Q: What does PET-OMat-S (machine-learned potential) give for PdNiSi4 (R-3m, rhombohedral) (remark: doubtful: it relaxed to a cell whose proportions differ from the given one's by over 8%)?
A: The c44 is 27.84 GPa, the Hill-averaged Poisson ratio is 0.388, the longitudinal wave velocity of the polycrystalline aggregate is 5.816 km/s, the shear sound speed (polycrystalline) is 2.490 km/s and the Debye temperature (elastic) is 340.9 K.

Task: estimate the PET-OMat-S+D3(BJ) (machine-learned potential) result for Mg2PI (R3m, rhombohedral).
Answer: isotropic shear modulus μ (Hill approximation) 9.31 GPa, Young's modulus (Voigt–Reuss–Hill average) 25.17 GPa, c11 64.05 GPa, c12 36.37 GPa, c13 9.89 GPa and c33 36.54 GPa

Q: What does MACE-MPA-0 (machine-learned potential) give for K3Ag3Bi2 (P-6m2, hexagonal)?
A: The heat of formation is 0.00 eV/atom.

Q: What does PBE give for anatase TiO2 (I4_1/amd, tetragonal) (+1% [110] uniaxial strain, lateral dimensions fixed) (remark: without LO-TO splitting)?
A: The maximum zone-center phonon frequency (no LO-TO splitting) is 592 cm^-1.
In experiments on unstrained TiO2 (anatase, I41/amd), the highest zone-centre phonon is 639 cm⁻¹ (powder, Raman).

Task: estimate the PBEsol result for a sheet of Ti2Sn2S7Se (+3.2% uniaxial strain along a shortest lattice vector).
Answer: lattice parameter along the a axis 6.468 Å, unit-cell parameter b 6.899 Å, average distance from each atom to its closest neighbor 2.463 Å, separation of the outermost nuclei along the surface normal 3.013 Å, shortest Ti–X distance (X in the first shell) 2.366 Å and distance from Ti to its farthest first-shell neighbor 2.634 Å

Q: What does PBE give for ordered TlIn0.5Ga0.5Se2 (I-42m, tetragonal) (under uniaxial strain of +4.5% in the [001] direction)?
A: The lattice parameter along the a axis is 8.167 Å, the lattice constant c is 7.068 Å, the density ρ is 6.405 g/cm3, the average distance from each atom to its closest neighbor is 2.757 Å, the shortest Se–X distance (X in the first shell) is 2.490 Å and the distance from Se to its farthest first-shell neighbor is 2.674 Å.

Q: What does PBE give for Nb2Co3Ag (R-3m) (-1% uniaxial strain along [1-100])?
A: The lattice parameter along the a axis is 4.823 Å, the lattice constant c is 12.63 Å, the density ρ is 9.152 g/cm3, the average distance from each atom to its closest neighbor is 2.561 Å, the shortest Nb–X distance (X in the first shell) is 2.804 Å and the distance from Nb to its farthest first-shell neighbor is 3.102 Å.

Task: estimate the PET-OMat-S (machine-learned potential) result for CrMoN2 (P3m1, trigonal) (under uniaxial strain of -2% in the [1-100] direction).
Answer: V/N 9.1 Å3/atom

Task: estimate the PBEsol result for PtNi2Cu4 (R3m, rhombohedral) (remark: doubtful: it includes the strain energy of another functional's geometry).
Answer: heat of formation 0.03 eV/atom

Q: What does PET-OMat-S (machine-learned potential) give for MnCo3Ni (R3m)?
A: The c44 is 86.65 GPa, the Hill-averaged Poisson ratio is 0.214, the longitudinal wave velocity of the polycrystalline aggregate is 5.505 km/s, the shear sound speed (polycrystalline) is 3.321 km/s and the Debye temperature (elastic) is 493.9 K.

Q: What does PBEsol give for SbAlP2 (P-4m2, tetragonal) (lattice fixed to that of GaAlP2)?
A: The electronic density of states near the Fermi level (within about 0.2 eV) is 0.484 states/eV per atom and the Fermi velocity averaged over the Fermi surface is 5.987 10⁵ m/s.

Task: estimate the r2SCAN result for Ca4SnAs (I4mm).
Answer: V/N 29.7 Å3/atom

Q: What does MACE-MPA-0 (machine-learned potential) give for In2CO3 (P63/mcm)?
A: The V/N is 16.6 Å3/atom.

Task: estimate the PBE result for Sr3HfMn2O9 (P4/mmm, tetragonal) (remark: not the ground state).
Answer: total magnetic moment per atom 0.40 μB/atom

Q: What does PW91 give for wurtzite SiGe (P63mc) (+2% uniaxial strain along [1-100], other dimensions held)?
A: The lowest optical-branch frequency at the BZ center (negative for an imaginary mode) is 67.61 cm^-1.

Task: estimate the HSE06@PBE result for ordered Mg0.25Cd0.75S0.5Se0.5 (P3m1, trigonal).
Answer: calculated bandgap 1.91 eV

Task: estimate the PBE result for In3P2As (I-4m2, tetragonal).
Answer: c44 37.52 GPa, Hill-averaged Poisson ratio 0.277, Vickers hardness predicted by an empirical model 4.318 GPa, longitudinal wave velocity of the polycrystalline aggregate 4.373 km/s, shear sound speed (polycrystalline) 2.428 km/s and Debye temperature (elastic) 266.9 K

Q: What does HSE06@PBE give for ordered In0.5Ga0.5S0.5Se0.5 (P-6m2, hexagonal) (under uniaxial strain of -2% in the [0001] direction)?
A: The calculated bandgap is 1.18 eV.

Q: What does SevenNet-l3i5 (machine-learned potential) give for Sr2HfMnO6 (P4/mmm) (+3% uniaxial strain along [100]) (remark: not the ground state)?
A: The strain energy is 8.567 meV per atom and the stress along the uniaxial loading direction (positive for tension) is 6.781 GPa.

Q: What does PBE give for BiAlO3 (C2/m)?
A: The density ρ is 7.254 g/cm3, the average distance from each atom to its closest neighbor is 1.980 Å, the lattice parameter along the a axis is 12.33 Å, the unit-cell parameter b is 3.123 Å, the lattice constant c is 7.036 Å and the angle β between the conventional lattice vectors a and c is 106.3 deg.
In the lab, BiAlO3 (perovskite, R3c) shows a density of 8.201 g/cm³ (from unit-cell volume).

Q: What does MACE-MPA-0 (machine-learned potential) give for ordered AlAs0.5P0.5 (P-4m2, tetragonal) (under uniaxial strain of -1.5% in the [110] direction)?
A: The V/N is 21.9 Å3/atom.

Q: What does r2SCAN+rVV10 give for PbSi4C3Ge2 (R3m, rhombohedral) (pressurized to 2 GPa)?
A: The electronic density of states near the Fermi level (within about 0.2 eV) is 0.144 states/eV per atom.

Task: estimate the HSE03 result for YGa2InN4 (I-4m2, tetragonal).
Answer: calculated minimum direct energy gap 1.242 eV

Q: What does r2SCAN+D3(BJ) give for ordered WS0.75Se1.25 (Cm, monoclinic) (Cm atomic arrangement with 45% mixed pairs)?
A: The V/N is 19.6 Å3/atom.

Q: What does LDA give for TiHf2NbO8 (Cmm2, orthorhombic) ([001]–[100] shear strain: +1.5%) (remark: doubtful)?
A: The electronic density of states near the Fermi level (within about 0.4 eV) is 0.352 states/eV per atom and the spin polarisation near the Fermi level is 35.84 %.

Task: estimate the PBEsol result for LiMn3Fe2O8 (R3m, rhombohedral) (pressurized to 1.5 GPa).
Answer: electronic density of states near the Fermi level (within about 0.4 eV) 0.522 states/eV per atom, spin polarisation near the Fermi level -94.95 % and maximum local spin moment 3.400 μ_B

Task: estimate the LAK result for AgSbTeSe (R3m, rhombohedral) (remark: doubtful).
Answer: electronic density of states near the Fermi level (within about 0.2 eV) 0.065 states/eV per atom

Q: What does PBE give for tetragonal SrTiO3 (I4/mcm) (+1.5% biaxial strain in the (001) plane, other dimensions held)?
A: The calculated bandgap is 1.87 eV.
Measurements on SrTiO3 (perovskite, I4/mcm) find a band gap of 3.25 eV (single crystal, 8 K, time-gated photoluminescence).

Task: estimate the r2SCAN result for ordered SrHf0.5Ti0.5O3 (Pmm2, orthorhombic) (under biaxial strain of -3% in the (001) plane).
Answer: V/N 12.7 Å3/atom

Q: What does LDA give for ordered Mg0.5Zn0.5O (R-3m, rhombohedral)?
A: The V/N is 9.2 Å3/atom.

Task: estimate the PBEsol result for InCuGa2O4 (P-6m2, hexagonal).
Answer: lattice parameter along the a axis 2.985 Å, lattice constant c 12.25 Å, density ρ 6.705 g/cm3, average distance from each atom to its closest neighbor 1.973 Å, shortest O–X distance (X in the first shell) 1.843 Å and distance from O to its farthest first-shell neighbor 2.256 Å

Task: estimate the SevenNet-0 (machine-learned potential) result for TiCuAl2 (Imm2) (+1.5% uniaxial strain along [010]).
Answer: strain energy 0.531 meV per atom and stress along the uniaxial loading direction (positive for tension) 0.780 GPa